DFT results

r²SCAN run on trigonal Co2Ga3 in P-3m1, +2% axial strain in the [0001] direction finished: cell parameter a = 3.971 Å, unit cell dimension c = 4.940 Å, density ρ = 8.051 g/cc, mean nearest-neighbor separation = 2.423 Å, distance from gallium to the closest atom in its first coordination shell = 2.394 Å, maximum first-shell bond length around gallium = 2.905 Å
r²SCAN run on tetragonal Ba7Sb3N2 in I4/mmm finished: cell parameter a = 5.377 Å, unit cell dimension c = 29.41 Å, density ρ = 5.292 g/cc, mean nearest-neighbor separation = 2.996 Å, distance from barium to the closest atom in its first coordination shell = 2.689 Å, maximum first-shell bond length around barium = 3.052 Å
r²SCAN run on Pb2CdSnS4 in P4mm finished: cell parameter a = 4.134 Å, unit cell dimension c = 11.66 Å, density ρ = 6.449 g/cc, mean nearest-neighbor separation = 2.728 Å, distance from sulfur to the closest atom in its first coordination shell = 2.599 Å, maximum first-shell bond length around sulfur = 3.290 Å
r²SCAN run on monoclinic Bi2O3, +1% axial strain in the [100] direction finished: cell parameter a = 5.939 Å, lattice parameter b = 8.127 Å, unit cell dimension c = 7.499 Å, density ρ = 9.295 g/cc, mean nearest-neighbor separation = 2.160 Å, distance from bismuth to the closest atom in its first coordination shell = 2.134 Å [observed: Bi2O3 (alpha, monoclinic, P21/c): a = 5.849, b = 8.164, c = 7.504 Å (300 K, synchrotron powder XRD, on the paper's own axes); unstrained Bi2O3 (bismite, P21/c): density 9200 kg/m³ (298 K)]
rVV10 run on monoclinic Ti2ZrMoS8 in P2/m, -1.5% axial strain in the [100] direction finished: cell parameter a = 5.939 Å, lattice parameter b = 3.475 Å, unit cell dimension c = 11.61 Å, density ρ = 3.739 g/cc, mean nearest-neighbor separation = 2.461 Å, distance from sulfur to the closest atom in its first coordination shell = 2.441 Å
r2SCAN+D3(BJ) run on tetragonal Ta8SeS3 in I4mm, at 6 GPa finished: cell parameter a = 4.657 Å, unit cell dimension c = 18.20 Å, density ρ = 13.65 g/cc, mean nearest-neighbor separation = 2.577 Å, distance from selenium to the closest atom in its first coordination shell = 2.605 Å, maximum first-shell bond length around selenium = 3.298 Å
r²SCAN run on Zn8S5Se2Te in P3m1 finished: cell parameter a = 3.922 Å, unit cell dimension c = 25.67 Å, density ρ = 4.704 g/cc, mean nearest-neighbor separation = 2.369 Å, distance from sulfur to the closest atom in its first coordination shell = 2.326 Å, maximum first-shell bond length around sulfur = 2.379 Å
GGA-PBEsol run on tetragonal DyPtSb in I-4m2, -1% axial strain in the [001] direction finished: cell parameter a = 4.634 Å, unit cell dimension c = 6.492 Å, density ρ = 11.42 g/cc, mean nearest-neighbor separation = 2.829 Å, distance from platinum to the closest atom in its first coordination shell = 2.829 Å, maximum first-shell bond length around platinum = 2.829 Å
r²SCAN run on tetragonal GeSi7 in P-4m2 finished: cell parameter a = 3.865 Å, unit cell dimension c = 10.93 Å, density ρ = 2.739 g/cc, mean nearest-neighbor separation = 2.362 Å
r²SCAN run on InB3P3As in Cm finished: cell parameter a = 12.99 Å, lattice parameter b = 3.441 Å, unit cell dimension c = 6.138 Å, density ρ = 4.243 g/cc, mean nearest-neighbor separation = 2.070 Å, conventional unit cell angle β = 116.0 °
r²SCAN run on monoclinic W2MoCo2Ni7 in C2/m, -4.5% (010) biaxial strain finished: cell parameter a = 8.423 Å, lattice parameter b = 5.349 Å, unit cell dimension c = 6.640 Å, density ρ = 12.15 g/cc, mean nearest-neighbor separation = 2.427 Å, distance from tungsten to the closest atom in its first coordination shell = 2.423 Å
r2SCAN+D3(BJ) run on C4H5N2O3P in P21/c, at 1 GPa finished: cell parameter a = 7.511 Å, lattice parameter b = 10.98 Å, unit cell dimension c = 6.939 Å, density ρ = 1.858 g/cc, mean nearest-neighbor separation = 1.189 Å, distance from nitrogen to the closest atom in its first coordination shell = 1.121 Å